Within DFT-PBEsol, TiVO4 (space group Pmn21) (+1.5% biaxial strain in the (001) plane, other dimensions held) is found to have an average DOS within approximately ±0.4 eV of the Fermi level of 0.354 states/eV per atom, a degree of spin polarisation around EF of 90.23 %, a highest spin moment of any atom of 0.780 μ_B, a ΔE vs. the undeformed cell of 6.898 meV atom⁻¹ and an average in-plane stress (tensile positive) of 7.283 GPa. Sr2SnTiO6 (space group Fm-3m) (at a pressure of 5 GPa) was studied in DFT-PBEsol (remark: doubtful), where its average electron effective mass equals 2.96 m_0. TaZrN2 (space group P-6) was studied in DFT-PBEsol, where its volumetric mass density equals 10.28 g/cm³, its mean distance to the closest neighbouring atom equals 2.098 Å, its lattice constant a equals 5.306 Å, its lattice parameter c equals 5.964 Å and its mean Zr-site bond distance (CN = 6) equals 2.242 Å. Within DFT-PBEsol, BAs (space group F-43m) (on the lattice of BP) is found to have a calculated E_gap of 0.91 eV. In experiments on unstrained BAs (zincblende, F-43m), the band gap is 1.82 eV. ordered In0.5Ga0.5Se (space group R3m) (under biaxial strain of +1% in the (0001) plane) was studied in HSE06@PBE, where its calculated direct gap Eg,dir equals 0.709 eV. ordered Mg0.5Zn0.5TiO3 (space group R3) was studied in DFT-PBEsol, where its E_f equals -2.76 eV atom⁻¹. Within revTPSS, Ir2PtNi (space group Pmmm) is found to have an average DOS within approximately ±0.2 eV of the Fermi level of 1.264 states/eV per atom and a mean Fermi speed of 3.052 10⁵ m/s. CuPt-ordered GaP0.5As0.5 was studied in DFT-PBE, where its calculated direct gap Eg,dir equals 0.719 eV. As measured, GaP0.5As0.5 (alloy, F-43m) has a smallest direct gap of 2.04 eV (polycrystal, 1e+17 carriers per cm³, 300 K, electroreflectance). Zr3Te2S (space group R32) was studied in DFT-r2SCAN (remark: without LO-TO splitting), where its top zone-centre optical mode equals 254 cm⁻¹. ordered In0.75Al0.25N (space group Pm) (under biaxial strain of -0.75% in the (100) plane) was studied in PBE+D3, where its directionally averaged hole effective mass (harmonic mean) equals 0.213 m_0. ordered CdTe0.25S0.75 (space group P-43m) (uniaxially strained by +2.4% along [111], zero transverse strain) was studied in DFT-PBEsol, where its average electron effective mass equals 0.08 m_0. Within DFT-PBEsol, K3Sb2Cl9 (space group P321) (-1.5% biaxial strain in the (0001) plane) is found to have a volume of 31.4 Å³ per atom. MoSSe (space group P-6m2) was studied in PBE+D3(BJ), where its directionally averaged hole effective mass (harmonic mean) equals 0.789 m_0. cubic CoO (space group Fm-3m) was studied in rigid-ion Morse (force field) (remark: not the ground state), where its volume equals 9.5 Å³ per atom. Experimentally, it has a volume of 9.65 Å³/atom (diffraction). A freestanding sheet of Sb2OS2 (+4.8% in-plane uniaxial strain perpendicular to the shortest lattice vector, other dimensions fixed) was studied in DFT-HSE06, where its calculated E_gap equals 2.78 eV. Nb5O12 (space group C2) was studied in optB88-vdW (remark: doubtful: the average over energy may be far from the value at the Fermi level itself, and can even change the other way), where its average DOS within approximately ±0.4 eV of the Fermi level equals 0.264 states/eV per atom. chalcopyrite MgSiP2 (space group I-42d) (+0.8% strain applied along the [001] axis) was studied in MACE-MPA-0 (machine-learned potential), where its ΔE vs. the undeformed cell equals 0.158 meV atom⁻¹ and its uniaxial normal stress (compression negative) equals 0.307 GPa. Within PBE+D3, NaCl (remark: without LO-TO splitting) is found to have a top zone-centre optical mode of 156 cm⁻¹. Experiment gives NaCl (Fm-3m) a highest zone-centre phonon of 164 cm⁻¹ (film, far-infrared transmission). D022-TiGa3 (space group I4/mmm) (+1.6% biaxial strain in the (100) plane) was studied in PET-OMat-S (machine-learned potential), where its ΔE vs. the undeformed cell equals 3.651 meV atom⁻¹ and its average in-plane stress (tensile positive) equals 2.354 GPa. PtGe (space group F-43m) was studied in r²SCAN+SOC, where its average DOS within approximately ±0.2 eV of the Fermi level equals 0.415 states/eV per atom and its mean Fermi speed equals 9.318 10⁵ m/s. GaP (space group R-3m) (+1.5% biaxial strain in the (0001) plane) was studied in DFT-r2SCAN, where its volume equals 21.2 Å³ per atom. In the lab, unstrained GaP (F-43m) shows a volume of 20.24 Å³/atom (diffraction). Within DFT-PBEsol, Nb4C3N (space group Pm-3m) (on the lattice of Zr4C3N) is found to have a bulk modulus B0 of 168 GPa. Within DFT-PBEsol, fluorite-type CoSi2 (space group Fm-3m) (+1.2% strain applied along the [111] axis) is found to have a frequency of the lowest Γ-point optical mode (negative values denote imaginary frequencies) of 332.9 cm⁻¹. AgCdMnF6 (space group C2/c) was studied in DFT-r2SCAN, where its calculated band gap on the k-point mesh, which may exceed the true gap (0 if below 0.1 eV) equals 0.79 eV.